First-principles data

GGA-PBEsol run on CoCu in R-3m finished: electronic DOS in a window of about ±0.2 eV centered on the Fermi energy = 0.971 states/eV per atom, Fermi velocity averaged over the Fermi surface = 3.450 10⁵ m/s, spin polarisation in the vicinity of the Fermi level = -64.87 %, largest local spin magnetic moment μ_spin = 1.619 Bohr magnetons
HSEsol run on La1 O3 Y1 in #164, Ba_Y defect, 16.7% Ba-doped finished: theoretical maximum bandgap in the neighbourhood of the Fermi energy = 5.218 eV, theoretical gap between the highest occupied and lowest unoccupied levels = 0.000 eV, total magnetic moment per cell = 1 Bohr magnetons, largest local spin magnetic moment μ_spin = 0.155 Bohr magnetons
GGA-PBEsol run on Mg in #166 finished: V/N = 22.5 Å3/atom [expt.: Mg (P63/mmc): volume = 23.24 Å³/atom (diffraction)]
AM05 run on Hf1 Mo1 Sc1 V1 W2 in #8 finished: electronic DOS in a window of about ±0.4 eV centered on the Fermi energy = 1.178 states/eV per atom
LDA run on (001) O6 Si2 Sn1 surface in #15, 10.2 Å thick finished: ionization potential (IP) = 7.39 eV
GGA-PBEsol run on As1 Lu2 O8 V1 in #119 finished: Hill-averaged shear modulus GH = 59.66 GPa, E_Hill = 157.5 GPa, largest normal-mode wavenumber at the simulation cell's Brillouin-zone center = 901.6 cm^-1, ΔH_mix relative to LuAsO4 (I41/amd) and LuVO4 (I41/amd) = 0.273 meV/atom, Poisson's ratio from the Hill-averaged bulk and shear moduli = 0.320, isotropic aggregate VP = 5.830 km/s
GGA-PBEsol run on CsGaS2-mC16 (remark: doubtful: it includes the strain energy of another functional's geometry) finished: formation energy per atom = -1.19 eV atom⁻¹
PW91 run on (100) As1 Ba1 P1 Rh2 surface in #107, 4.0 Å thick finished: work function φ = 4.21 eV
LDA run on anhydrite (CaSO4) in Cmcm, (100) surface, 7.0 Å film finished: theoretical direct band gap = 5.704 eV
GGA-PBEsol run on ordered AlP0.25As0.25Sb0.5 in #8 finished: wavenumber of the lowest-lying optical phonon at the Brillouin zone centre (negative if imaginary) = 52.32 cm^-1
GGA-PBEsol run on (10-10) Ag1 Au1 Pd2 Sn2 surface in #164, 4.0 Å thick finished: surface energy σ = 0.96 J/m2
GGA-PBEsol run on (110) Ge1 Pt1 Zr1 surface in #216, 10.8 Å thick finished: surface energy σ = 2.12 J/m2
GGA-PBEsol run on (110) Co1 Fe1 Pd1 surface in #107, 5.8 Å thick finished: theoretical E_gap = 0.00 eV
PET-OMat-S (machine-learned potential) run on AlInGaTe2S2 in Pm finished: ΘD (elastic) = 155.6 K
r²SCAN run on (001) Cu surface, 7.1 Å thick finished: electronic DOS in a window of about ±0.2 eV centered on the Fermi energy = 0.346 states/eV per atom
r²SCAN run on La2Zn6Pb3Si in P-6m2 finished: formation energy per atom = -0.06 eV atom⁻¹